Computed values

Calculations on Sr2AlNbO6 (strontium aluminum niobate) [P4/mmm, No. 123] with DFT-r2SCAN (remark: doubtful) yield a me* of 0.43 m₀.
Calculations on GaSc2YN4 [P4/mmm, No. 123] ((001) in-plane biaxial strain of +1.5%, no out-of-plane cell relaxation) with DFT-PBE yield a calculated band gap Eg of 0.36 eV.
With MACE-MPA-0 (machine-learned potential), we obtain for 2H-SiC [P63mc] a bulk elastic modulus of 218 GPa. Experiment gives SiC (β, F-43m) a bulk modulus of 220 GPa.
Calculations on half-Heusler NiTiSi (-2.4% (110) biaxial strain) with DFT-PBE yield a volume of 14.0 A^3/atom. In experiments on unstrained NiTiSi (Pnma), the volume is 13.19 Å³/atom (diffraction).
Calculations on Ba2TiSnO6 [P4/mmm] with DFT-PBE yield a volume of 13.8 A^3/atom.
Calculations on WSe3 [P4/ncc] (-1% biaxial strain in the (001) plane) with rev-vdW-DF2 yield a calculated band gap Eg of 0.29 eV.
With DFT-PBE, we obtain for ordered Sn0.125Si0.875C [P3m1, No. 156] an a of 3.156 Å, a lattice parameter c of 20.75 Å, a D_calc of 3.818 g/cc, a mean nearest-neighbour (NN) spacing of 1.905 Å, a smallest first-neighbour distance of carbon of 1.849 Å and a maximum distance from C to its first-shell neighbors of 2.054 Å.
Calculations on AuPtCs2F6 [Fm-3m, No. 225] with CHGNet 0.3.0 (machine-learned potential) yield a volume of 19.7 A^3/atom.
With PET-OMAD-S (machine-learned potential), we obtain for BaS (barium sulfide) [Pm-3m, No. 221] a volume of 27.1 A^3/atom. When BaS (Fm-3m) is measured, the volume is 32.58 Å³/atom (diffraction).
With DFT-r2SCAN, we obtain for ordered Ba0.5Sr0.5ZrO3 [P4/mmm, No. 123] (pressure: 4.5 GPa) a volume of 14.2 A^3/atom.
With optB88-vdW, we obtain for TaInAs2Cl2 [Pm, No. 6] (-0.8% (001) biaxial strain) a strain-induced change in total energy of 0.584 meV/atom and a direction-averaged in-plane stress σip (positive for tension) of -0.453 GPa.
Calculations on NdNiO3 [Pm-3m] (at 3 GPa) with rSCAN yield a net spin moment of 0.78 μB per atom.
Calculations on Cu2GeO4 [I-42m] with SevenNet-l3i5 (machine-learned potential) (remark: doubtful: it relaxed to a cell whose proportions differ from the given one's by over 8%) yield a lowest zone-center optical phonon frequency (negative if imaginary) of 62.04 cm⁻¹.
With MACE-MPA-0 (machine-learned potential), we obtain for GaIn2YO6 [R3, No. 146] an arithmetic mean of the Voigt and Reuss shear moduli of 58.06 GPa, a VRH-averaged elastic modulus E of 153.8 GPa, an elastic modulus C11 of 256.9 GPa, an elastic modulus C12 of 135.2 GPa, an elastic modulus C13 of 90.35 GPa and an elastic modulus C33 of 195.0 GPa.
With DFT-PBE, we obtain for ordered NaBiS1.5Se0.5 [Imm2, No. 44] (+1.6% axial strain in the [001] direction) a volume of 25.1 A^3/atom.
With DFT-r2SCAN, we obtain for Bi2Ba [Cmcm, No. 63] a near-Fermi-level density of states (DOS, window half-width ≈ 0.2 eV) of 0.302 states/eV per atom.
Calculations on Pd3Ni3Mn2N2 [P4mm] with SevenNet-l3i5 (machine-learned potential) yield a volume of 12.5 A^3/atom.
Calculations on PtNi [P2, No. 3] with DFT-PBE yield a min. NN distance for Pt of 2.608 Å.
Calculations on quartz (silica) [P3221, No. 154] ((0001) in-plane biaxial strain of +2%, no out-of-plane cell relaxation) with PET-OMAD-S+D3(BJ) (machine-learned potential) (remark: without LO-TO splitting) yield a highest-frequency Γ mode without LO–TO splitting of 1123 cm⁻¹. Experimentally, unstrained SiO2 (P3221) has a highest zone-centre phonon of 1157 cm⁻¹ (1.5 K, infrared reflectivity fit).
Calculations on Ga6AsSb5 [Cm, No. 8] with PBE0 yield a calculated band gap Eg of 1.09 eV.
Calculations on a 2D form of ordered Sn0.5Ge0.5Se0.5Te0.5 (uniaxially strained by +1.6% along a shortest lattice vector) with DFT (LDA) (remark: doubtful) yield an E_vac − E_CBM of 3.59 eV.
Calculations on ordered LiTa0.5Nb0.5O3 [R3, No. 146] (pressure: 10 GPa) with rSCAN yield a calculated band gap Eg of 4.45 eV.
With DFT-PBE, we obtain for NiFeC2O6 [R-3, No. 148] (remark: not the ground state) an a of 4.681 Å, a lattice parameter c of 15.11 Å, a D_calc of 4.075 g/cc and a mean nearest-neighbour (NN) spacing of 1.463 Å.
With MACE-MPA-0 (machine-learned potential), we obtain for Ru3PbO8 [C2/m, No. 12] (-3% axial strain in the [001] direction) a volume of 11.9 A^3/atom.